Computed values

We ran PET-OMat-S (machine-learned potential) on Sn6PdAgAu4 (P3m1, trigonal) and found that its B0 is 69 GPa.
We ran DFT (PBE) on hexagonal WC (-2% biaxial strain in the (0001) plane) and found that its frequency of the lowest Γ-point optical mode (negative values denote imaginary frequencies) is 583.0 1/cm.
When Al3Cu2Ni (Fmm2, orthorhombic) is calculated with DFT (r2SCAN), the mean atomic volume is 13 A^3/atom.
When Nb3Sn3C4Ge2 (P3m1, trigonal) is calculated with DFT (r2SCAN) (remark: doubtful: it includes the strain energy of another functional's geometry), the formation enthalpy is 0.5 eV atom⁻¹.
We ran DFT (PBEsol) on SnAgPtMn (F-43m, cubic) (on the lattice of MnPtAgGe) and found that its DOS near EF (about ±0.2 eV) is 0.332 states/eV per atom, its ⟨vF⟩ is 6.667 10⁵ m/s, its spin polarisation near the Fermi level is -2.06 % and its max. atomic spin moment ms is 3.525 Bohr magnetons.
We ran PET-OMAD-S (machine-learned potential) on LaAg (Pm-3m) and found that its mean atomic volume is 27 A^3/atom. In the lab, it shows a volume of 26.58 Å³/atom (diffraction).
We ran DFT (PBE) on InGa5N6 (P2/m, monoclinic) and found that its mean bond length between the Ga site and its 6 nearest neighbours is 2.185 Å.
When B32 InLi is calculated with DFT (PBEsol), the DOS near EF (about ±0.2 eV) is 0.190 states/eV per atom and the ⟨vF⟩ is 6.160 10⁵ m/s.
When CsSbF6 (R-3, rhombohedral) is calculated with DFT (LDA), the static relative permittivity is 5.
When corundum-type V2O3 (R-3c, rhombohedral) (+1% uniaxial strain along [1-100]) is calculated with PET-OMat-S (machine-learned potential), the strain energy per atom is 0.619 meV/atom and the uniaxial normal stress (compression negative) is 1.800 GPa.
We ran PBE+U on Ni3AsF12 (Im-3m, cubic) and found that its mean atomic volume is 14 A^3/atom.
We ran DFT (PBE) on Cd2SeSO8 (Amm2, orthorhombic) (+1.6% biaxial strain in the (001) plane) and found that its longest center-to-vertex distance in the Se coordination polyhedron is 1.697 Å and its out-of-plane strain normal to (001) is -1.454 %.